Relaxed structures from a DFT study of Ir on As's site in As2Se3 (P21/c)

They can include metastable forms and reference structures, such as a clean host or a free molecule. Learned potentials proposed many of the starting structures, and made any amorphous part.

A periodic cell (As23IrSe36, charge -1, atomic moments summing to 0.6 μB), relaxed in r2SCAN+rVV10 with forces of up to 0.19 eV/Å left:
60
Lattice="0 9.9959 0 0.1042 0 12.0943 12.9675 0 0.0064" pbc="T T T"
As 3.727 6.7 0.201
As 12.412 6.699 0.212
As 8.134 6.757 0.209
Se 0.117 8.806 1.13
Se 8.723 8.878 1.149
Se 4.403 8.787 1.17
Se 10.627 2.197 1.284
Se 1.943 2.042 1.448
Se 6.24 2.092 1.457
Se 2.204 5.951 1.946
Se 6.628 5.941 1.953
Se 10.864 6.049 2.005
As 10.411 8.298 2.804
As 1.619 8.121 2.893
As 5.951 8.065 2.876
As 9.312 3.296 3.035
As 0.368 2.963 3.188
As 4.849 3.063 3.218
Se 8.991 1.04 4.011
Se 12.759 0.793 4.071
Se 4.2 0.917 4.113
Se 4.558 7.011 4.593
Se 0.156 7.183 4.615
Se 9.039 7.622 4.696
Se 10.875 3.69 4.811
Se 1.972 3.766 4.843
Se 6.542 3.703 4.859
Ir 10.847 1.361 5.683
As 7.201 1.568 5.697
As 2.673 1.722 5.847
As 5.96 8.213 6.211
As 1.623 8.318 6.242
As 10.329 8.914 6.382
Se 8.984 2.33 7.131
Se 10.962 6.575 7.112
Se 2.293 6.201 7.181
Se 6.664 6.157 7.23
Se 12.558 2.192 7.276
Se 4.148 2.924 7.418
Se 4.456 9.028 7.953
Se 0.238 9.044 8.102
Se 8.608 9.172 8.095
As 12.504 6.845 8.911
As 3.847 6.887 8.904
As 8.249 6.91 8.899
As 2.786 1.951 9.201
As 6.973 1.966 9.221
As 11.324 1.734 9.278
Se 10.83 3.998 9.986
Se 6.45 4.095 10.14
Se 2.226 4.075 10.179
Se 2.444 7.889 10.648
Se 6.796 7.859 10.653
Se 11.123 7.876 10.668
Se 4.375 1.187 10.872
Se 13.053 1.185 10.902
Se 8.497 1.264 10.935
As 9.285 3.371 11.773
As 0.692 3.258 11.919
As 4.922 3.261 11.939

A periodic cell (As23IrSe36, charge +1, atomic moments summing to 0.7 μB), relaxed in r2SCAN+rVV10 with forces of up to 0.14 eV/Å left:
60
Lattice="0 9.9959 0 0.1042 0 12.0943 12.9675 0 0.0064" pbc="T T T"
As 3.723 6.761 0.173
As 8.134 6.814 0.197
As 12.429 6.797 0.152
Se 0.054 8.844 1.229
Se 4.394 8.803 1.214
Se 10.611 2.181 1.251
Se 8.744 8.871 1.252
Se 2.03 2.019 1.464
Se 6.254 2.013 1.545
Se 10.857 5.941 1.847
Se 2.199 5.928 1.888
Se 6.586 5.936 1.882
As 9.268 3.276 2.918
As 1.627 8.048 2.895
As 5.946 8.023 2.903
As 10.319 8.049 2.901
As 0.557 2.959 3.215
As 4.878 3.022 3.316
Se 4.204 0.889 4.21
Se 9.248 1.138 4.209
Se 12.69 0.984 4.312
Se 10.947 4.02 4.532
Se 0.233 7.022 4.614
Se 4.587 6.96 4.626
Se 8.911 7.033 4.619
Se 6.589 3.658 4.933
Se 2.059 3.823 4.881
As 7.353 1.557 5.764
Ir 10.971 2.052 5.787
As 2.646 1.737 5.895
As 1.627 8.241 6.22
As 6.02 8.15 6.221
As 10.341 8.197 6.251
Se 10.997 6.106 7.242
Se 9.001 2.514 7.259
Se 6.627 6.107 7.307
Se 2.321 6.196 7.267
Se 12.668 2.817 7.424
Se 4.133 2.957 7.452
Se 0.098 9.034 7.938
Se 4.486 9.092 7.902
Se 8.818 9.006 7.975
As 12.543 6.892 8.939
As 3.875 6.996 8.941
As 8.222 6.887 8.954
As 2.816 1.975 9.206
As 11.402 1.895 9.256
As 6.806 1.943 9.388
Se 10.744 4.063 10.107
Se 2.312 4.066 10.261
Se 6.443 4.163 10.274
Se 11.129 7.969 10.63
Se 4.661 1.198 10.74
Se 2.461 8.015 10.656
Se 6.818 7.955 10.652
Se 8.45 1.194 10.949
Se 13.041 1.23 10.925
As 9.2 3.338 11.804
As 0.734 3.274 11.953
As 4.984 3.257 12.058

A periodic cell (As47IrSe72, charge +1, atomic moments summing to 0.7 μB), relaxed in r2SCAN+rVV10 with forces of up to 0.10 eV/Å left:
120
Lattice="0.1042 9.9959 12.0943 -0.1042 9.9959 -12.0943 -12.9675 9.9959 -0.0064" pbc="T T T"
Se -2.465 12.1 -10.793
Se -6.465 15.882 -10.277
As -11.373 18.028 -9.261
As -3.857 13.202 -9.16
Se -4.001 11.128 -7.782
Se -0.572 10.961 -7.725
Se -2.242 13.957 -7.478
Se -12.783 17.023 -7.533
Se -8.449 16.979 -7.535
Se -6.541 13.786 -7.306
As -5.892 11.746 -6.268
Ir -2.21 11.98 -6.219
As -10.364 21.719 -6.203
As -2.685 8.271 -5.905
As -11.381 18.239 -5.927
As -7.036 18.194 -5.943
Se -2.068 6.197 -4.887
Se -2.044 16.094 -4.881
Se -10.729 16.175 -4.895
Se -6.391 16.151 -4.866
Se -4.286 12.85 -4.803
Se -0.492 12.767 -4.642
Se -8.894 12.958 -4.632
Se -8.944 22.941 -4.628
Se -4.222 9.076 -4.182
Se -4.185 19.037 -4.237
Se -12.881 19.059 -4.19
Se -8.532 19.051 -4.216
As -4.82 6.946 -3.217
As -0.475 6.929 -3.215
As -9.147 16.935 -3.228
As -4.8 16.942 -3.214
As -0.477 16.905 -3.208
As -10.233 11.931 -2.877
As -6.039 21.934 -2.915
As -10.349 21.965 -2.879
As -5.949 11.911 -2.834
As -1.741 11.892 -2.788
Se -2.254 4.083 -2.007
Se -6.466 14.097 -1.912
Se -10.889 24.086 -1.875
Se -10.841 14.013 -1.823
Se -2.33 14.039 -1.826
Se -1.884 7.948 -1.487
Se -6.228 7.955 -1.488
Se -10.545 17.946 -1.495
Se -1.897 17.943 -1.502
Se -6.201 17.968 -1.494
Se -8.489 11.186 -1.327
Se -4.43 21.172 -1.273
Se -0.106 1.163 -1.232
Se -0.062 11.177 -1.19
Se -8.75 21.166 -1.225
Se -4.492 11.157 -1.121
As -3.797 3.277 -0.313
As -12.452 13.202 -0.159
As -7.992 13.247 -0.185
As -12.41 23.235 -0.158
As -8.107 23.221 -0.179
As -3.812 13.246 -0.083
As -4.833 6.73 0.109
As -0.47 6.735 0.088
As -9.145 16.716 0.101
As -0.512 16.736 0.126
As -4.786 16.778 0.123
As -9.165 26.738 0.107
Se -8.509 8.796 1.162
Se -4.192 8.772 1.183
Se -12.833 18.77 1.167
Se -8.518 18.772 1.152
Se -4.168 18.834 1.178
Se -12.845 28.8 1.164
Se -11.003 22.004 1.429
Se -6.673 21.992 1.419
Se -11.156 11.962 1.519
Se -6.693 12.002 1.469
Se -2.385 11.997 1.467
Se -2.015 5.882 1.808
Se -10.656 15.866 1.824
Se -6.292 15.913 1.848
Se -10.669 25.908 1.84
Se -2.025 15.907 1.854
As -6.944 7.998 2.831
As -2.596 7.991 2.822
As -11.237 17.985 2.818
As -6.938 18.018 2.825
As -2.585 18.039 2.839
As -8.142 13.019 3.173
As -3.787 12.987 3.206
As -12.409 23.006 3.157
As -8.075 22.997 3.158
As -12.554 12.941 3.281
Se -8.765 10.895 4.145
Se -0.022 10.882 4.139
Se -4.389 10.863 4.176
Se -8.657 20.883 4.154
Se -12.649 16.982 4.545
Se -3.991 6.949 4.552
Se -8.326 16.995 4.556
Se -3.997 17.065 4.582
Se -6.568 13.77 4.844
Se -10.815 23.776 4.814
Se -10.948 13.778 4.867
Se -2.19 13.759 4.852
As -5.916 11.707 5.88
As -1.527 11.699 5.874
As -10.194 21.72 5.867
As -11.258 18.212 6.147
As -2.574 8.162 6.153
As -6.93 18.225 6.152
Se -10.608 16.165 7.21
Se -6.298 16.176 7.211
Se -4.517 12.94 7.461
Se -0.107 12.925 7.456
Se -12.786 19.027 7.868
Se -8.454 19.08 7.868
As -9.04 16.967 8.878
As -1.546 11.937 9.162
Se -6.517 14.064 10.172
Se -10.452 17.979 10.603

A periodic cell (As23IrSe36, charge +1, atomic moments summing to 0.7 μB), relaxed in r2SCAN+rVV10 with forces of up to 0.23 eV/Å left:
60
Lattice="0 9.9959 0 0.1042 0 12.0943 12.9675 0 0.0064" pbc="T T T"
As 3.775 6.774 0.171
As 8.158 6.807 0.195
As 12.474 6.823 0.161
Se 4.44 8.824 1.211
Se 0.091 8.88 1.232
Se 8.781 8.859 1.256
Se 10.556 2.183 1.398
Se 6.246 1.985 1.511
Se 1.861 2.061 1.545
Se 6.612 5.923 1.876
Se 10.932 5.946 1.854
Se 2.238 5.961 1.883
As 5.984 8.02 2.889
As 1.674 8.082 2.89
As 10.383 8.051 2.879
As 9.073 3.22 2.995
As 4.828 3.028 3.222
As 0.455 3.062 3.28
Se 4.196 0.914 4.194
Se 12.5 1.079 4.323
Se 9.043 1.143 4.38
Se 0.278 7.043 4.599
Se 4.601 6.975 4.604
Se 8.987 7.005 4.612
Se 10.622 4.058 4.713
Se 2.048 3.837 4.909
Se 6.454 3.771 4.882
As 7.129 1.71 5.88
As 2.681 1.766 5.915
Ir 10.85 2.037 5.884
As 1.673 8.246 6.221
As 6.03 8.169 6.199
As 10.423 8.188 6.236
Se 6.677 6.137 7.284
Se 11.076 6.105 7.252
Se 2.332 6.19 7.27
Se 8.712 2.807 7.383
Se 12.584 2.845 7.437
Se 4.14 2.945 7.5
Se 8.871 9.014 7.922
Se 0.142 9.052 7.936
Se 4.525 9.063 7.903
As 8.263 6.913 8.941
As 3.902 6.971 8.938
As 12.606 6.918 8.956
As 2.803 1.943 9.26
As 7.045 1.861 9.284
As 11.336 1.912 9.276
Se 6.536 4.06 10.181
Se 10.726 4.079 10.164
Se 2.251 4.053 10.281
Se 2.506 8.014 10.65
Se 6.859 7.96 10.644
Se 11.165 7.977 10.634
Se 4.514 1.166 10.835
Se 12.971 1.213 10.936
Se 8.558 1.161 10.976
As 5.033 3.236 11.95
As 0.635 3.278 11.943
As 9.202 3.318 11.871

A periodic cell (As47IrSe72, charge +1, atomic moments summing to 0.7 μB), relaxed in r2SCAN+rVV10:
120
Lattice="0.1042 9.9959 12.0943 -0.1042 9.9959 -12.0943 -12.9675 9.9959 -0.0064" pbc="T T T"
Se -2.491 12.124 -10.742
Se -6.453 15.889 -10.264
As -11.357 18.046 -9.251
As -3.933 13.197 -9.118
Se -0.628 11.023 -7.749
Se -4.052 11.128 -7.735
Se -8.446 16.988 -7.521
Se -12.781 17.055 -7.528
Se -2.386 13.992 -7.397
Se -6.577 13.81 -7.284
As -5.95 11.772 -6.233
Ir -2.223 11.973 -6.202
As -10.369 21.732 -6.211
As -2.679 8.289 -5.898
As -7.037 18.214 -5.934
As -11.375 18.262 -5.919
Se -2.053 6.216 -4.881
Se -2.038 16.125 -4.86
Se -10.733 16.196 -4.883
Se -6.391 16.173 -4.857
Se -0.5 12.792 -4.658
Se -4.38 12.909 -4.731
Se -8.921 12.963 -4.586
Se -8.947 22.947 -4.634
Se -4.221 9.098 -4.182
Se -12.874 19.091 -4.186
Se -8.534 19.071 -4.209
Se -4.188 19.055 -4.218
As -4.827 6.967 -3.215
As -0.475 6.964 -3.204
As -0.47 16.94 -3.189
As -9.148 16.956 -3.218
As -4.802 16.958 -3.201
As -5.896 11.914 -2.865
As -6.05 21.942 -2.902
As -10.358 21.978 -2.882
As -1.739 11.893 -2.8
As -10.309 11.957 -2.84
Se -2.288 4.11 -1.981
Se -2.328 14.049 -1.859
Se -6.495 14.074 -1.941
Se -10.893 24.105 -1.883
Se -10.91 14.058 -1.813
Se -6.227 7.97 -1.477
Se -1.892 7.984 -1.481
Se -10.543 17.975 -1.488
Se -6.207 17.98 -1.482
Se -1.894 17.968 -1.481
Se -4.439 21.191 -1.252
Se -0.153 1.196 -1.198
Se -8.653 11.194 -1.239
Se -0.058 11.197 -1.197
Se -8.779 21.179 -1.211
Se -4.462 11.166 -1.127
As -3.816 3.295 -0.278
As -8.022 13.259 -0.204
As -8.127 23.235 -0.171
As -12.418 23.262 -0.166
As -12.513 13.25 -0.143
As -3.806 13.261 -0.106
As -4.823 6.748 0.119
As -0.482 6.767 0.1
As -9.154 16.739 0.114
As -4.796 16.789 0.134
As -0.499 16.766 0.137
As -9.16 26.745 0.122
Se -8.497 8.801 1.175
Se -4.205 8.795 1.198
Se -12.844 18.803 1.178
Se -8.515 18.794 1.164
Se -4.168 18.847 1.184
Se -12.822 28.828 1.173
Se -6.705 12.021 1.449
Se -11.022 22.034 1.433
Se -6.704 21.995 1.438
Se -11.215 12.014 1.545
Se -2.381 12.025 1.457
Se -2.01 5.915 1.829
Se -10.669 15.9 1.837
Se -6.3 15.927 1.858
Se -2.008 15.932 1.862
Se -10.667 25.919 1.855
As -6.935 8.002 2.846
As -2.592 8.026 2.831
As -11.245 18.02 2.83
As -6.942 18.033 2.838
As -2.584 18.061 2.844
As -8.143 13.032 3.155
As -3.791 13.011 3.193
As -12.424 23.029 3.171
As -8.105 23.007 3.172
As -12.584 13.019 3.294
Se -8.781 10.913 4.13
Se -4.397 10.89 4.168
Se -0.041 10.904 4.152
Se -8.674 20.899 4.188
Se -3.981 6.98 4.569
Se -12.65 17.014 4.563
Se -8.341 17.016 4.567
Se -3.988 17.084 4.586
Se -6.573 13.781 4.835
Se -2.205 13.789 4.85
Se -10.827 23.799 4.831
Se -10.959 13.799 4.883
As -5.928 11.719 5.876
As -1.553 11.73 5.881
As -10.216 21.745 5.898
As -2.566 8.194 6.174
As -11.258 18.239 6.168
As -6.946 18.249 6.163
Se -10.625 16.187 7.228
Se -6.306 16.196 7.214
Se -4.535 12.953 7.47
Se -0.144 12.954 7.473
Se -12.78 19.063 7.895
Se -8.457 19.092 7.889
As -9.046 16.977 8.891
As -1.583 11.964 9.181
Se -6.535 14.074 10.182
Se -10.449 17.99 10.623

A periodic cell (As23IrSe36), relaxed in r2SCAN+rVV10 with forces of up to 0.16 eV/Å left:
60
Lattice="0 9.9959 0 0.1042 0 12.0943 12.9675 0 0.0064" pbc="T T T"
As 3.849 6.699 0.078
As 8.17 6.77 0.082
As 12.48 6.767 0.059
Se 0.243 8.816 1.07
Se 4.504 8.765 1.102
Se 8.783 8.865 1.07
Se 1.804 1.939 1.549
Se 10.552 1.958 1.549
Se 6.254 2.067 1.502
Se 2.308 5.867 1.778
Se 6.695 5.912 1.822
Se 10.956 5.995 1.808
As 1.793 8.011 2.745
As 10.446 8.188 2.694
As 6.068 8.032 2.794
As 4.786 3.027 3.201
As 0.338 2.844 3.352
As 9.358 2.842 3.517
Se 8.263 0.819 4.168
Se 4.247 0.899 4.201
Se 12.991 0.613 4.295
Se 4.659 7.004 4.507
Se 0.336 7.056 4.466
Se 9.103 7.341 4.515
Se 1.992 3.734 4.89
Se 6.303 3.854 4.891
Se 10.932 2.918 5.347
As 2.722 1.718 5.927
As 6.916 1.796 5.948
As 1.832 8.219 5.995
As 6.027 8.254 6.117
As 10.286 8.842 6.156
Ir 11.796 0.823 6.418
Se 11.07 6.678 6.983
Se 6.781 6.222 7.14
Se 2.308 6.192 7.161
Se 8.396 2.969 7.529
Se 12.949 2.77 7.577
Se 4.081 2.971 7.561
Se 0.375 9.356 7.732
Se 4.513 9.056 7.851
Se 8.699 9.281 7.909
As 3.935 6.916 8.81
As 8.312 7.048 8.811
As 12.55 7.213 8.76
As 11.404 1.962 9.184
As 2.698 1.925 9.29
As 6.999 2.037 9.282
Se 10.781 4.078 10.215
Se 2.07 4.023 10.306
Se 6.443 4.143 10.288
Se 6.851 7.966 10.546
Se 2.566 7.922 10.557
Se 11.159 8.04 10.567
Se 8.614 1.243 10.92
Se 12.828 1.11 10.951
Se 4.306 1.196 10.954
As 0.541 3.157 12.011
As 4.934 3.248 11.995
As 9.305 3.25 12.008

A periodic cell (As47IrSe72), relaxed in r2SCAN+rVV10:
120
Lattice="0.1042 9.9959 12.0943 -0.1042 9.9959 -12.0943 -12.9675 9.9959 -0.0064" pbc="T T T"
Se -2.555 11.901 -10.516
Se -6.408 15.898 -10.286
As -11.283 18.025 -9.338
As -3.748 12.809 -8.577
Se -4.862 10.798 -7.922
Se -0.074 10.582 -7.799
Se -12.713 17.054 -7.591
Se -8.41 17.003 -7.549
Se -6.787 13.831 -7.197
Se -2.165 12.868 -6.749
As -10.334 21.68 -6.15
As -6.218 11.763 -6.14
As -11.229 18.228 -6.073
As -2.795 8.828 -5.908
As -7.014 18.225 -5.938
Ir -1.287 10.801 -5.688
Se -2.016 6.68 -5.041
Se -2.059 16.116 -4.941
Se -10.776 16.223 -4.869
Se -6.386 16.168 -4.882
Se -4.726 12.921 -4.57
Se -0.13 12.725 -4.522
Se -9.048 13.007 -4.528
Se -8.96 22.932 -4.542
Se -12.713 19.365 -4.347
Se -4.383 9.3 -4.166
Se -8.53 19.072 -4.216
Se -4.193 19.054 -4.222
As -4.76 7.069 -3.27
As -0.524 7.237 -3.29
As -4.804 16.944 -3.223
As -0.494 16.892 -3.249
As -9.14 16.957 -3.229
As -1.678 11.916 -2.879
As -10.44 11.981 -2.797
As -6.144 11.994 -2.806
As -10.364 21.925 -2.815
As -6.043 22.019 -2.806
Se -2.325 14.055 -1.935
Se -6.711 14.108 -1.817
Se -10.985 24.046 -1.844
Se -2.345 4.132 -1.734
Se -11.028 14.07 -1.749
Se -6.202 8.003 -1.517
Se -1.912 8.102 -1.487
Se -1.895 17.908 -1.515
Se -10.511 17.975 -1.484
Se -6.211 17.954 -1.496
Se -0.22 1.183 -1.17
Se -4.5 11.226 -1.173
Se -0.216 11.138 -1.105
Se -8.85 11.187 -1.148
Se -8.751 21.199 -1.145
Se -4.476 21.211 -1.14
As -3.821 13.278 -0.162
As -8.206 13.232 -0.084
As -12.509 23.224 -0.134
As -8.144 23.251 -0.096
As -3.835 3.226 0.003
As -12.538 13.176 -0.026
As -4.803 6.77 0.087
As -0.506 6.787 0.074
As -9.137 16.724 0.118
As -4.808 16.741 0.116
As -0.489 16.715 0.104
As -9.111 26.721 0.083
Se -8.467 8.786 1.137
Se -4.183 18.831 1.105
Se -12.753 28.788 1.082
Se -4.167 8.812 1.173
Se -12.811 18.798 1.18
Se -8.496 18.78 1.166
Se -6.756 12.028 1.485
Se -2.449 12.069 1.481
Se -11.12 22.01 1.484
Se -6.755 22.04 1.529
Se -11.152 11.941 1.564
Se -2.003 5.897 1.786
Se -10.668 15.866 1.816
Se -10.616 25.879 1.81
Se -6.297 15.902 1.858
Se -1.993 15.972 1.879
As -2.509 18.173 2.727
As -6.895 8.016 2.813
As -2.594 7.991 2.829
As -11.236 17.979 2.829
As -6.919 18.016 2.833
As -8.179 12.999 3.224
As -3.856 13.082 3.214
As -12.521 23.036 3.209
As -8.22 23.037 3.215
As -12.633 12.821 3.382
Se -8.704 10.871 4.211
Se -0.171 10.943 4.234
Se -4.417 10.954 4.206
Se -8.828 20.918 4.214
Se -3.99 6.952 4.547
Se -12.651 16.969 4.547
Se -8.331 17.002 4.553
Se -3.869 17.332 4.553
Se -10.965 13.704 4.912
Se -6.611 13.81 4.892
Se -2.29 13.871 4.9
Se -10.952 23.82 4.881
As -5.927 11.772 5.947
As -10.325 21.77 5.947
As -1.658 11.819 5.966
As -2.597 8.193 6.139
As -11.268 18.212 6.148
As -6.958 18.274 6.135
Se -10.588 16.159 7.186
Se -6.213 16.243 7.168
Se -4.548 13.033 7.545
Se -0.276 13.068 7.561
Se -12.777 19.031 7.88
Se -8.457 19.082 7.878
As -9.017 16.948 8.851
As -1.684 12.04 9.29
Se -6.519 14.133 10.292
Se -10.424 17.94 10.585

A periodic cell (As47IrSe72, charge -3, atomic moments summing to 0.7 μB), relaxed in r2SCAN+rVV10:
120
Lattice="0.1042 9.9959 12.0943 -0.1042 9.9959 -12.0943 -12.9675 9.9959 -0.0064" pbc="T T T"
Se -2.386 12.093 -10.871
Se -6.41 15.886 -10.218
As -11.428 18.096 -9.229
As -3.755 13.059 -9.066
Se -0.241 10.755 -7.987
Se -3.969 10.864 -8.048
Se -8.419 17.011 -7.518
Se -12.882 17.154 -7.483
Se -2.14 13.693 -7.431
Se -6.393 13.666 -7.089
Ir -2.154 11.352 -6.415
As -10.497 21.679 -6.237
As -6.987 18.187 -5.926
As -11.38 18.281 -5.885
As -2.515 9.029 -5.681
As -5.971 11.777 -5.515
Se -2.02 6.333 -4.868
Se -3.786 12.37 -4.898
Se -6.324 16.132 -4.867
Se -2.034 16.073 -4.9
Se -10.671 16.179 -4.922
Se -0.502 12.331 -4.752
Se -9.001 12.901 -4.584
Se -9.047 22.913 -4.625
Se -8.482 19.035 -4.195
Se -4.158 19.017 -4.201
Se -4.287 9.23 -3.978
Se -12.728 19.008 -4.021
As -4.613 6.953 -3.257
As -0.469 6.804 -3.197
As -9.102 16.91 -3.23
As -4.777 16.917 -3.173
As -0.51 16.873 -3.184
As -6.435 11.835 -2.891
As -10.484 11.927 -2.871
As -6.082 21.968 -2.895
As -1.762 11.736 -2.805
As -10.391 21.924 -2.847
Se -2.314 4.117 -2.054
Se -6.831 14.029 -2.038
Se -2.211 13.96 -1.905
Se -10.988 14.07 -1.922
Se -10.947 24.051 -1.87
Se -6.18 7.849 -1.492
Se -10.468 17.916 -1.468
Se -6.184 17.933 -1.472
Se -1.909 17.923 -1.484
Se -1.829 7.902 -1.44
Se -0.153 1.202 -1.27
Se -4.654 11.255 -1.27
Se -4.467 21.212 -1.276
Se -8.952 11.142 -1.169
Se -8.784 21.159 -1.17
Se -0.06 11.117 -1.13
As -3.75 3.289 -0.273
As -3.88 13.295 -0.27
As -8.291 13.229 -0.189
As -12.468 13.223 -0.139
As -12.458 23.192 -0.147
As -8.11 23.198 -0.094
As -4.792 6.708 0.128
As -0.434 6.724 0.156
As -9.05 16.723 0.152
As -0.595 16.682 0.211
As -4.704 16.809 0.196
As -9.17 26.681 0.185
Se -4.145 8.787 1.139
Se -12.788 28.787 1.085
Se -8.495 8.768 1.165
Se -12.706 18.77 1.188
Se -8.428 18.788 1.191
Se -4.276 18.954 1.158
Se -11.073 11.988 1.4
Se -6.835 12.068 1.414
Se -2.534 12.063 1.389
Se -10.998 22.038 1.481
Se -6.671 21.989 1.485
Se -1.949 5.913 1.882
Se -10.566 15.861 1.867
Se -6.226 15.936 1.913
Se -2.144 16.114 1.949
Se -10.701 25.928 1.924
As -6.918 8.016 2.837
As -2.586 8.037 2.832
As -2.585 18.485 2.842
As -11.162 17.975 2.867
As -6.836 18.052 2.886
As -3.886 13.071 3.145
As -12.654 12.93 3.181
As -8.27 13.016 3.169
As -12.438 23.042 3.154
As -7.914 23.007 3.357
Se -4.46 10.946 4.143
Se -0.148 10.933 4.113
Se -8.799 10.884 4.15
Se -8.636 20.877 4.239
Se -3.987 7.008 4.55
Se -12.603 16.974 4.57
Se -8.237 17.042 4.619
Se -3.797 17.658 4.74
Se -11.04 13.742 4.845
Se -6.683 13.801 4.841
Se -2.301 13.855 4.819
Se -10.883 23.759 4.856
As -1.638 11.785 5.842
As -5.996 11.752 5.861
As -10.242 21.68 5.868
As -2.56 8.156 6.166
As -11.221 18.178 6.198
As -6.842 18.289 6.227
Se -10.561 16.117 7.215
Se -6.126 16.21 7.184
Se -0.172 12.942 7.412
Se -4.591 12.975 7.456
Se -12.765 18.993 7.907
Se -8.438 19.029 7.943
As -8.994 16.889 8.901
As -1.602 11.969 9.136
Se -6.565 14.078 10.225
Se -10.439 17.866 10.62

A periodic cell (As47IrSe72, charge -3, atomic moments summing to 0.7 μB), relaxed in r2SCAN+rVV10:
120
Lattice="0.1042 9.9959 12.0943 -0.1042 9.9959 -12.0943 -12.9675 9.9959 -0.0064" pbc="T T T"
Se -2.504 11.913 -10.494
Se -6.424 15.911 -10.26
As -11.406 18.057 -9.337
As -3.633 12.815 -8.495
Se -4.786 10.809 -7.85
Se -12.826 20.53 -7.822
Se -8.399 16.998 -7.555
Se -12.756 17.059 -7.555
Se -6.806 13.831 -7.209
Se -2.026 12.881 -6.714
As -10.304 21.721 -6.174
As -6.187 11.79 -6.114
As -11.196 18.202 -6.088
As -6.997 18.225 -5.958
As -2.777 9.177 -5.826
Ir -1.072 10.803 -5.562
Se -2.139 6.874 -5.067
Se -2.081 16.145 -4.917
Se -10.668 16.186 -4.894
Se -6.34 16.18 -4.895
Se -4.68 12.984 -4.594
Se -12.889 22.938 -4.553
Se -9.011 13.011 -4.545
Se -8.947 22.997 -4.539
Se -4.213 19.094 -4.269
Se -12.559 19.323 -4.322
Se -8.51 19.089 -4.246
Se -4.492 9.411 -4.035
As -0.563 7.178 -3.36
As -1.668 11.917 -3.349
As -4.771 7.161 -3.237
As -9.102 16.978 -3.227
As -4.787 16.998 -3.215
As -0.574 16.974 -3.193
As -10.444 22.023 -2.854
As -10.385 12 -2.799
As -5.997 12.037 -2.771
As -6.045 22.033 -2.772
Se -10.961 14.107 -1.776
Se -6.652 14.162 -1.81
Se -11.016 24.103 -1.787
Se -2.326 4.148 -1.683
Se -6.272 7.995 -1.457
Se -1.895 8.043 -1.513
Se -2.085 14.399 -1.531
Se -10.512 18 -1.513
Se -6.21 18.029 -1.526
Se -1.945 18.09 -1.508
Se -0.299 11.089 -1.379
Se -8.783 11.214 -1.167
Se -4.316 11.386 -1.186
Se -8.817 21.203 -1.173
Se -0.178 1.231 -1.136
Se -4.473 21.223 -1.105
As -12.744 23.154 -0.291
As -8.131 13.258 -0.094
As -3.686 13.467 -0.097
As -8.194 23.212 -0.08
As -12.44 13.23 -0.02
As -3.807 3.224 0.056
As -4.847 6.775 0.091
As -0.475 6.803 0.062
As -0.643 16.719 0.09
As -9.116 16.792 0.123
As -4.814 16.802 0.11
As -9.194 26.716 0.105
Se -8.517 8.782 1.147
Se -4.167 8.825 1.141
Se -12.786 18.848 1.122
Se -12.889 28.793 1.122
Se -8.467 18.824 1.193
Se -4.234 18.856 1.177
Se -11.049 11.964 1.497
Se -6.681 12.038 1.462
Se -2.406 12.082 1.537
Se -11.198 21.939 1.453
Se -6.761 22.032 1.538
Se -1.99 5.921 1.775
Se -10.668 15.924 1.809
Se -6.38 15.885 1.761
Se -10.727 25.89 1.791
Se -2.133 15.972 1.854
As -6.929 8.037 2.806
As -2.595 8.023 2.797
As -11.246 18.041 2.814
As -6.855 17.98 2.848
As -2.722 18.059 2.944
As -12.528 23.001 3.147
As -8.108 12.996 3.21
As -3.807 13.116 3.246
As -8.241 22.997 3.213
As -12.539 12.749 3.359
Se -8.601 10.88 4.229
Se -4.361 10.984 4.258
Se -0.17 10.957 4.288
Se -8.802 20.892 4.255
Se -3.98 6.973 4.519
Se -12.661 16.998 4.524
Se -4.141 17.029 4.514
Se -8.31 17.014 4.568
Se -10.857 13.732 4.831
Se -10.948 23.814 4.836
Se -6.559 13.846 4.889
Se -2.297 13.93 4.973
As -10.322 21.792 5.945
As -5.905 11.813 5.967
As -1.647 11.866 6.004
As -2.593 8.207 6.12
As -11.292 18.226 6.15
As -6.924 18.261 6.169
Se -10.656 16.178 7.205
Se -6.238 16.247 7.245
Se -4.543 13.065 7.595
Se -0.245 13.105 7.599
Se -12.821 19.073 7.859
Se -8.496 19.086 7.872
As -9.075 16.969 8.868
As -1.639 12.071 9.324
Se -6.53 14.13 10.348
Se -10.472 17.973 10.604

A periodic cell (As23IrSe36, charge -1, atomic moments summing to 0.7 μB), relaxed in r2SCAN+rVV10 with forces of up to 0.11 eV/Å left:
60
Lattice="0 9.9959 0 0.1042 0 12.0943 12.9675 0 0.0064" pbc="T T T"
As 12.48 6.754 0.032
As 3.866 6.706 0.087
As 8.173 6.768 0.087
Se 0.26 8.795 1.052
Se 4.527 8.774 1.11
Se 8.791 8.863 1.069
Se 1.862 1.964 1.492
Se 6.218 2.078 1.506
Se 10.527 1.927 1.569
Se 2.323 5.862 1.768
Se 6.705 5.896 1.826
Se 10.968 6 1.8
As 1.784 8.011 2.748
As 10.447 8.187 2.712
As 6.108 8.026 2.786
As 4.755 3.034 3.209
As 0.361 2.776 3.299
As 9.369 2.849 3.53
Se 0.092 0.531 4.16
Se 8.278 0.825 4.197
Se 4.242 0.899 4.197
Se 0.345 7.034 4.466
Se 4.702 7.009 4.505
Se 9.115 7.309 4.514
Se 1.952 3.713 4.886
Se 6.29 3.846 4.894
Se 10.956 2.896 5.336
As 2.677 1.69 5.904
As 6.909 1.797 5.959
As 1.851 8.196 5.986
As 6.077 8.258 6.11
As 10.314 8.919 6.163
Ir 11.864 0.794 6.356
Se 11.057 6.709 6.997
Se 6.813 6.231 7.146
Se 2.353 6.175 7.161
Se 4.041 2.949 7.54
Se 8.385 2.978 7.538
Se 12.872 2.76 7.641
Se 0.409 9.364 7.692
Se 4.537 9.037 7.838
Se 8.692 9.302 7.948
As 12.563 7.218 8.74
As 3.966 6.907 8.816
As 8.333 7.073 8.829
As 11.307 1.98 9.229
As 2.639 1.938 9.275
As 6.978 2.046 9.292
Se 2.059 4.049 10.286
Se 6.399 4.157 10.285
Se 10.757 4.143 10.357
Se 11.184 8.067 10.549
Se 2.584 7.92 10.552
Se 6.846 7.959 10.562
Se 4.271 1.197 10.936
Se 12.806 1.126 10.964
Se 8.548 1.265 10.961
As 0.547 3.169 12
As 4.891 3.245 11.985
As 9.273 3.273 12.068
